First-principles data

Within DFT (PBEsol), monoclinic Pb2BiSbSe5 (Cm, #8) is found to have a volume of 29.2 Å³ per atom.
Within HSE06 hybrid DFT, tetragonal LaEu3Fe4C4 (I4mm, #107) (remark: doubtful: the cell isn't fully relaxed) is found to have a volume of 17.1 Å³ per atom.
Within DFT (PBEsol), tetragonal LaRhAl4Si2 (P4/mmm, #123) is found to have a volume of 17.9 Å³ per atom.
Within HSE06 hybrid DFT, trigonal Cs4Sn3PbSb4 (P3m1, #156) (-0.8% (10-10) biaxial strain) is found to have a volume of 41.6 Å³ per atom.
Within DFT (PBEsol), GaSnSb (P-3m1) is found to have a volume of 30.9 Å³ per atom.
Within rev-vdW-DF2, monoclinic Ba3SrHf2S8 (C2, #5) is found to have a volume of 30.2 Å³ per atom.
Within OFR2, cubic MnCo2Ge (Fm-3m, #225) is found to have a volume of 11.3 Å³ per atom.
Within PET-OMat-S+D3(BJ) (machine-learned potential), rhombohedral HgZn4Se2Te3 (R3m, #160) (uniaxial [11-20] strain of -1.2%) is found to have a volume of 27.1 Å³ per atom.
Within LAK, cubic Mn (Fm-3m, #225) is found to have a volume of 10.8 Å³ per atom. Experimentally, Mn (I-43m) has a volume of 12.21 Å³/atom (298 K, diffraction).
cubic K2PtF6 (Fm-3m, #225) was studied in r2SCAN meta-GGA, where its volume equals 15.5 Å³ per atom. When K2PtF6 (P-3m1) is measured, the volume is 14.81 Å³/atom (diffraction).
Within PET-OMAD-S (machine-learned potential), orthorhombic BeHgZnS3 (Imm2, #44) (-1.5% (100) biaxial strain) is found to have a volume of 18.8 Å³ per atom.
Within PET-OMAD-S (machine-learned potential), orthorhombic NbW2C2N (Amm2, #38) is found to have a volume of 10.5 Å³ per atom.
orthorhombic Sc2ZrN3 (Immm, #71) was studied in r2SCAN+rVV10, where its volume equals 11.6 Å³ per atom.
Within r2SCAN meta-GGA, orthorhombic HfZr2Co6Sn3 (Immm, #71) is found to have a volume of 15.2 Å³ per atom.
Within PET-OMat-S (machine-learned potential), tetragonal BaFe2C2 (I4/mmm, #139) is found to have a volume of 14.2 Å³ per atom.
Ga8As7Sb (P-4m2) was studied in DFT (PBEsol), where its volume equals 23.3 Å³ per atom.
Si4Ge3Sn (Cm) (-3% biaxial strain in the (001) plane) was studied in PET-OMAD-S (machine-learned potential), where its volume equals 22.4 Å³ per atom.
Within PET-MAD-S 1.6 (machine-learned potential), tetragonal Cu2AlBSe4 (I-4, #82) (uniaxial [001] strain of -1.5%) is found to have a volume of 19.2 Å³ per atom.
orthorhombic SiGe (Pmma, #51) was studied in PET-OMat-S (machine-learned potential), where its volume equals 21.9 Å³ per atom.
tetragonal FeNi3Al4 (P4/mmm, #123) (-2.4% (100) biaxial strain) was studied in DFT (PBEsol), where its volume equals 11.4 Å³ per atom.
orthorhombic CoNi2Cu3Zn3Al3 (Cmm2, #35) was studied in DFT (PBEsol), where its volume equals 12.0 Å³ per atom.
Within DFT-LDA, cubic AgCuSb (F-43m, #216) is found to have a volume of 18.3 Å³ per atom.
Within r2SCAN+SOC, tetragonal LuScZnIn (I4/mmm, #139) (+3% (110) biaxial strain) is found to have a volume of 22.0 Å³ per atom.
Ba2AuSb (Fm-3m) (+4.5% biaxial strain in the (001) plane) was studied in rSCAN, where its volume equals 38.3 Å³ per atom.